Simulation summary

Co3B2O6 in Pnnm, Al substituting for Co (site 1 of 2), 1 in 12 | HISS (remark: not the ground state) | calculated widest DOS gap near the Fermi level EF 3.018 eV | calculated gap between the highest occupied and lowest unoccupied levels 3.018 eV | total magnetic moment per cell 32 Bohr magnetons | maximum site-projected spin moment 2.728 Bohr magnetons
ZrV2O7 in Pa-3, yttrium on the zirconium site, 1 of 4 replaced | DD-r2SCANH | calculated widest DOS gap near the Fermi level EF 3.868 eV | total magnetic moment per cell 1 Bohr magnetons | maximum site-projected spin moment 0.087 Bohr magnetons [measured: undoped ZrV2O7 (Pa-3): optical gap = 2.05 eV (ceramic, 298 K, UV-vis absorption)]
hexagonal HgO, cobalt on the mercury site, 1 of 12 replaced | r2SCAN | calculated widest DOS gap near the Fermi level EF 0.370 eV | calculated gap between the highest occupied and lowest unoccupied levels 0.053 eV [measured: undoped HgO (Pnma): band gap = 2.19 eV (photoconductivity)]
Ni3Se4O10Cl2 in C2/m, Ga substituting for Se, 1 in 8 | HSE03 (remark: not the ground state) | calculated widest DOS gap near the Fermi level EF 1.491 eV | calculated gap between the highest occupied and lowest unoccupied levels 0.837 eV | total magnetic moment per cell 11 Bohr magnetons | maximum site-projected spin moment 1.743 Bohr magnetons
ordered ZnCl1.5Br0.5 in Pmm2 | r2SCANh | calculated widest DOS gap near the Fermi level EF 4.300 eV | calculated gap between the highest occupied and lowest unoccupied levels 4.300 eV
Ga3Al4As2Sb5 in P1, tin on the aluminum site (site 3 of 4), 1 of 8 replaced | SCAN+rVV10 | calculated widest DOS gap near the Fermi level EF 0.525 eV | calculated gap between the highest occupied and lowest unoccupied levels 0.000 eV
SrMnF5 in C2/c, cobalt on the manganese site, 1 of 4 replaced | CAM-B3LYP (remark: not the ground state; doubtful) | calculated widest DOS gap near the Fermi level EF 6.029 eV
ZrSHCl in R3m, neutral chlorine vacancy, 28-site supercell | HSE06+D3(BJ) (remark: doubtful) | calculated widest DOS gap near the Fermi level EF 0.915 eV
BeZn2Se2Te in P3m1 | DD-r2SCANH | calculated widest DOS gap near the Fermi level EF 2.722 eV | calculated gap between the highest occupied and lowest unoccupied levels 2.722 eV
Cd5HgSe6 in Cm, zinc on the cadmium site (site 4 of 5), 1 of 15 replaced | r2SCAN | calculated widest DOS gap near the Fermi level EF 0.773 eV | calculated gap between the highest occupied and lowest unoccupied levels 0.773 eV
Y6ScInN8 in P2/m | HSE06 | calculated widest DOS gap near the Fermi level EF 1.462 eV | calculated gap between the highest occupied and lowest unoccupied levels 1.462 eV
SrY2O4 in I41/amd, Na substituting for Sr, 1 in 4 | r2SCAN | calculated widest DOS gap near the Fermi level EF 4.466 eV | calculated gap between the highest occupied and lowest unoccupied levels 0.000 eV [measured: undoped SrY2O4 (Pnma): band gap = 6.1 eV (vacuum-ultraviolet reflectance)]